{"compound": "BaSi", "space_group": "Cmcm", "method": "DFT-PBEsol", "volume [Å^3/atom]": 30.0, "expt.": "volume = 30.97 Å³/atom (diffraction)"}
{"compound": "TaSn₃S₅Se₃", "space_group": "Pm, no. 6", "system": "on the lattice of VSn3S5Se3", "method": "rVV10+SOC", "density of electronic states g(E) within roughly 0.4 eV on either side of the Fermi level [states/eV per atom]": 0.208}
{"compound": "RbLiTlSb", "space_group": "R3m, no. 160", "method": "DFT-r2SCAN", "cell length a [Å]": 4.771, "unit-cell parameter c [Å]": 20.83, "volumetric mass density [g/cm3]": 5.077, "average nearest-neighbour interatomic distance [Å]": 3.120}
{"compound": "zinc blende GaSb", "method": "DFT-r2SCAN", "cell length a [Å]": 6.132, "volumetric mass density [g/cm3]": 5.517, "average nearest-neighbour interatomic distance [Å]": 2.655, "shortest Ga–neighbor distance in the first coordination shell [Å]": 2.655, "longest Ga–neighbour distance in the first coordination sphere [Å]": 2.655, "expt.": "a = 6.1 Å (zincblende, 298 K), density = 5.61 g/cm³ (cubic)"}
{"compound": "NiSi2", "space_group": "Fm-3m", "system": "+3% uniaxial strain along [110]", "method": "DFT-PBEsol", "bulk resistivity at room temperature [μΩ cm]": 11.0, "expt.": "unstrained NiSi2 (Fm-3m): resistivity = 50 μΩ cm"}
{"compound": "B2 TiCo", "space_group": "Pm3̄m, no. 221", "system": "+2% biaxial strain in the (110) plane", "method": "PET-OMat-S (machine-learned potential)", "strain energy per atom [meV atom⁻¹]": 7.797, "mean in-plane stress σ∥ (positive = tensile) [GPa]": 4.591}
{"compound": "HfVTi₂N₄", "space_group": "Cmmm, no. 65", "method": "PET-OMAD-S (machine-learned potential)", "G_VRH [GPa]": 155.6, "aggregate Young's modulus Y (VRH) [GPa]": 389.2, "Poisson's ratio from the Hill-averaged bulk and shear moduli": 0.251, "longitudinal sound velocity vl (polycrystalline) [km s⁻¹]": 7.539, "transverse elastic wave velocity in the polycrystal [km s⁻¹]": 4.347, "Debye temperature from elastic wave velocities [K]": 675.9}
{"compound": "Hf₃TiBi₂P₂", "space_group": "P3m1, no. 156", "method": "PET-OMAD-S (machine-learned potential)", "volume [Å^3/atom]": 20.1}
{"compound": "TiIn₃", "space_group": "I4/mmm, no. 139", "method": "DFT-HSE06", "bulk modulus K [GPa]": 84}
{"compound": "RbMg₄SbBi₂", "space_group": "P4/mmm, no. 123", "method": "SevenNet-l3i5 (machine-learned potential)", "bulk modulus K [GPa]": 18}
{"compound": "FeIn₂Si", "space_group": "P6₃/mmc, no. 194", "method": "DFT-PBEsol", "density of electronic states g(E) within roughly 0.2 eV on either side of the Fermi level [states/eV per atom]": 0.568, "degree of spin polarisation around EF [%]": 42.60, "G_VRH [GPa]": 22.29, "aggregate Young's modulus Y (VRH) [GPa]": 60.55, "c11 [GPa]": 173.8, "c12 [GPa]": 97.03}
{"compound": "Na₂SrSnBr₆", "space_group": "R3, no. 146", "system": "on the lattice of Na2CaSnBr6", "method": "DFT-r2SCAN", "static relative permittivity": 9.4}
{"compound": "Pb₂ClF₅", "space_group": "I4mm, no. 107", "method": "PET-MAD-S 1.6 (machine-learned potential)", "volume [Å^3/atom]": 24.7}
{"compound": "CaAl₂S₄", "space_group": "I422, no. 97", "method": "MACE-MPA-0+D3(BJ) (machine-learned potential)", "bulk modulus K [GPa]": 47}
{"compound": "PbZnSe₂", "space_group": "Pmn2₁, no. 31", "method": "PET-OMAD-S (machine-learned potential)", "ΔEf [eV/atom]": -0.51}
{"compound": "Ag₂AlGaS₄", "space_group": "I4̄, no. 82", "method": "r²SCAN+D3(BJ)-ATM", "ΔEf [eV/atom]": -0.82}
{"compound": "Zn₅S₃Se₂", "space_group": "R3̄m, no. 166", "method": "DFT-r2SCAN", "remark": "without LO-TO splitting", "top zone-centre optical mode [1/cm]": 293}
{"compound": "InGaAl₂N₄", "space_group": "C2/m, no. 12", "system": "at 2.5 GPa", "method": "DFT-r2SCAN", "volume [Å^3/atom]": 9.6}
{"compound": "Ti2Co2Cu", "space_group": "Immm", "method": "vdW-DF3-opt1", "density of electronic states g(E) within roughly 0.2 eV on either side of the Fermi level [states/eV per atom]": 1.033}
{"compound": "Ag3Tl2BiO6", "space_group": "C2/m", "method": "DFT-HSE06", "computed band gap Eg [eV]": 2.08}
{"compound": "MgCdSTe", "space_group": "P3m1, no. 156", "system": "+1% uniaxial strain along [0001]", "method": "PBEsol+D3(BJ)", "computed band gap Eg [eV]": 0.58}
{"compound": "TiMoRuPt", "space_group": "Ama2, no. 40", "method": "SevenNet-0 (machine-learned potential)", "ΔEf [eV/atom]": -0.47}
{"compound": "K₄GaBr₅", "space_group": "I4, no. 79", "system": "+3% biaxial strain in the (001) plane, other dimensions held", "method": "DFT-PBEsol", "computed band gap Eg [eV]": 3.38}
{"compound": "Ca₂AuN", "space_group": "R3̄m, no. 166", "method": "WC", "volume [Å^3/atom]": 19.6, "expt.": "Ca2AuN (Cmcm): volume = 19.89 Å³/atom (diffraction)"}
{"compound": "In₂MnZnF₆", "space_group": "Fm3̄m, no. 225", "system": "-1% biaxial strain in the (110) plane", "method": "DFT-PBEsol", "largest on-site spin moment [μ_B]": 4.307, "strain energy per atom [meV atom⁻¹]": 0.911, "mean in-plane stress σ∥ (positive = tensile) [GPa]": -1.023}
{"compound": "VCo₂Zn", "space_group": "P4/mmm, no. 123", "method": "DFT (LDA)", "density of electronic states g(E) within roughly 0.2 eV on either side of the Fermi level [states/eV per atom]": 1.253, "avg. Fermi velocity vF [10⁵ m/s]": 1.602}
{"compound": "ZrCoZn", "space_group": "Cmcm", "method": "HISS", "Debye temperature from elastic wave velocities [K]": 402.4}
{"compound": "SrZnAsI", "space_group": "R3̄m, no. 166", "method": "rVV10", "remark": "without LO-TO splitting", "top zone-centre optical mode [1/cm]": 189}
{"compound": "K₂ThSnS₄", "space_group": "P2/m, no. 10", "method": "DFT-HSE06", "computed band gap Eg [eV]": 2.01}
{"compound": "Mo2SeTe3", "space_group": "Pm", "system": "+1.5% uniaxial strain along [100]", "method": "r²SCAN+D3(BJ)", "density of electronic states g(E) within roughly 0.2 eV on either side of the Fermi level [states/eV per atom]": 0.290, "strain energy per atom [meV atom⁻¹]": 2.196, "uniaxial stress (+ tensile, − compressive) [GPa]": 1.715}
{"compound": "GaGe", "space_group": "Cmc21", "method": "PET-OMAD-S (machine-learned potential)", "volume [Å^3/atom]": 21.1}
{"compound": "NaCd₂GaSe₄", "space_group": "I4̄, no. 82", "method": "DFT-HSE06", "computed band gap Eg [eV]": 1.94}